Computed values

Calculations on KCl$_{2}$ (space group C2/m) with rev-vdW-DF2 yield a bulk modulus B of 15 GPa.

With r2SCAN, we obtain for Zn$_{5}$CuSiO$_{8}$ (space group Immm) (remark: doubtful: two programs disagree under PBEsol) a maximum local spin moment of 0.625 Bohr magnetons.

With evGW@r2SCAN, we obtain for ordered HTa$_{0.5}$Nb$_{0.5}$O$_{3}$ (space group R3) a calculated direct gap E$_{g}$,dir of 4.573 eV.

As measured, unstrained NbAs (Weyl semimetal phase, I41md) has a Debye temperature of 450 K (single crystal, calorimetric, thermal relaxation calorimetry). With r2SCAN, we obtain for niobium monoarsenide (NbAs) (space group I4$_{1}$md) (same cell size and shape as NbP) a C$_{44}$ of 100.4 GPa, a Poisson's ratio (Hill) of 0.308, a polycrystalline P-wave velocity of 6.832 km s⁻¹, a transverse acoustic velocity v$_{T}$ in polycrystalline form of 3.597 km s⁻¹ and an elastic Debye temperature θ$_{D}$ of 475.8 K.

With PBEsol, we obtain for Ca$_{5}$TaSb$_{3}$O$_{15}$ (space group P3m1) an electron effective mass of 0.41 m0.

With r2SCAN, we obtain for NaAcPb2S4 (space group F222) a relative energy E$_{rel}$ (reference: I4/mmm ordering) of 19.00 meV atom⁻¹.

With ωB97X, we obtain for Zn$_{5}$CdSnO$_{8}$ (space group Immm) a calculated direct gap E$_{g}$,dir of 6.960 eV and a median photon energy of the optical transitions of 15.25 eV.

Calculations on ZrNb2Mn (space group P4/mmm) (+1.5% uniaxial strain along [110]) with r2SCAN yield a mean density of states in a window of roughly ±0.2 eV centred on E$_{F}$ of 0.906 states/eV per atom, an average band velocity magnitude at E$_{F}$ of 3.736 10⁵ m/s, an elastic strain energy of 0.387 meV atom⁻¹ and a tension-positive uniaxial stress of 0.694 GPa.

Calculations on CMn2 (space group P-3m1) with SevenNet-0 (machine-learned potential) yield a shear modulus (VRH average) of 79.56 GPa, an aggregate Young's modulus Y (VRH) of 215.2 GPa, a C$_{11}$ of 345.9 GPa, a C$_{12}$ of 138.6 GPa, a C$_{13}$ of 223.8 GPa and a C$_{33}$ of 358.2 GPa.

Calculations on IrHgS$_{4}$ (space group P2/m) with SevenNet-0 (machine-learned potential) yield a formation enthalpy of -0.1 eV/atom.

Calculations on Zr$_{2}$TiBi (space group Cmcm) with WC yield a mean density of states in a window of roughly ±0.2 eV centred on E$_{F}$ of 1.095 states/eV per atom.

With r2SCAN, we obtain for ordered Cd$_{0.25}$Hg$_{0.75}$Te (space group Pmn2$_{1}$) (-2.25% biaxial strain parallel to (001)) a d$_{max}$ from Te to its first coordination shell of 2.834 angstrom and a strain perpendicular to the (001) plane of 1.702 %.

Calculations on Ga$_{2}$SeTe$_{2}$ (space group Imm2) (ε_[100] = +0.75%, uniaxial) with GLLB-SC yield a hole effective mass (harmonic mean over directions) of 0.429 m0.

With PBEsol, we obtain for ordered Sr$_{0.5}$Ca$_{0.5}$MoO$_{4}$ (space group I$\bar{4}$) a formation enthalpy of -2.6 eV/atom.

With r2SCAN, we obtain for Ti$_{4}$NiGaN$_{2}$ (space group P$\bar{6}$m2) a unit-cell parameter a of 2.973 angstrom, a lattice parameter c of 12.94 angstrom, a mass density of 5.832 g/cm3, a mean nearest-neighbour (NN) spacing of 2.230 angstrom, a shortest Ga–neighbor distance in the first coordination shell of 2.765 angstrom and a d$_{max}$ from Ga to its first coordination shell of 2.973 angstrom.

Calculations on Ba$_{2}$ScFeO$_{6}$ (space group P4/mmm) (ordering with P4/mmm symmetry, 67% of pairs unlike) with SevenNet-l3i5 (machine-learned potential) yield a relative energy E$_{rel}$ (reference: Fm$\bar{3}$m ordering) of -1.283 meV atom⁻¹.

Calculations on Fe$_{5}$Pt$_{4}$Ni (space group Pmmm) (+3.6% (001) biaxial strain, out-of-plane dimension fixed) with PBEsol yield a mean nearest-neighbour (NN) spacing of 2.601 angstrom, a shortest Ni–neighbor distance in the first coordination shell of 2.542 angstrom and a d$_{max}$ from Ni to its first coordination shell of 2.759 angstrom.

With PET-OMat-S (machine-learned potential), we obtain for Ta$_{2}$PtSiGe (space group I4/m) a C$_{44}$ of 108.0 GPa, a Poisson's ratio (Hill) of 0.343, a polycrystalline P-wave velocity of 4.502 km s⁻¹, a transverse acoustic velocity v$_{T}$ in polycrystalline form of 2.199 km s⁻¹ and an elastic Debye temperature θ$_{D}$ of 292.8 K.

Experiment gives Ti (hexagonal) a band gap of 0 eV (a metal, no gap). With vdW-DF-cx, we obtain for Ti (space group Fm-3m) a calculated band-gap energy of 0.0 eV.

With r2SCAN, we obtain for VMn$_{2}$ (space group Fd$\bar{3}$m) a mass density of 7.702 g/cm3, a mean nearest-neighbour (NN) spacing of 2.438 angstrom, a unit-cell parameter a of 6.522 angstrom and an average distance from the V site to its 16 nearest neighbors of 2.734 angstrom.

When Fe3Pd (Pm-3m) is measured, the volume is 13.91 Å³/atom (diffraction). With PET-OMat-S (machine-learned potential), we obtain for Fe$_{3}$Pd (space group Immm) a volume per atom of 13 Å^3/atom.

With LDA, we obtain for Au$_{4}$Ga$_{3}$Bi$_{3}$ (space group P3m1) (-0.5% biaxial strain parallel to (0001)) a mean density of states in a window of roughly ±0.2 eV centred on E$_{F}$ of 0.426 states/eV per atom.

Calculations on Eu$_{2}$Pt (space group Fm$\bar{3}$m) with r2SCAN yield a mean density of states in a window of roughly ±0.2 eV centred on E$_{F}$ of 1.829 states/eV per atom, an average band velocity magnitude at E$_{F}$ of 0.981 10⁵ m/s, a near-E$_{F}$ spin polarization of 83.25 % and a maximum local spin moment of 6.553 Bohr magnetons.

With HSE06, we obtain for SrFeAlSe$_{4}$ (space group P4/nbm) (at 2 GPa) a maximum local spin moment of 3.835 Bohr magnetons.